{"compound": "Ti2N", "space_group": "P-3m1", "system": "+3.6% shear strain between [11-20] and [1-100]", "method": "GGA-PBEsol", "remark": "without LO-TO splitting", "highest optical phonon frequency at Γ [cm-1]": 626}
{"compound": "ClLiO₂", "space_group": "#15", "method": "r2SCAN meta-GGA", "remark": "without LO-TO splitting", "highest optical phonon frequency at Γ [cm-1]": 842}
{"compound": "AlAsBN", "space_group": "#25", "method": "DFT-LDA", "remark": "without LO-TO splitting", "highest optical phonon frequency at Γ [cm-1]": 891}
{"compound": "α-cristobalite GeO2", "space_group": "P41212", "method": "r2SCAN+D3(BJ)-ATM", "remark": "without LO-TO splitting", "highest optical phonon frequency at Γ [cm-1]": 944, "experiment": "GeO2 (rutile, P42/mnm): highest zone-centre phonon = 870 cm⁻¹ (single crystal, nonpolarized backscattering Raman)"}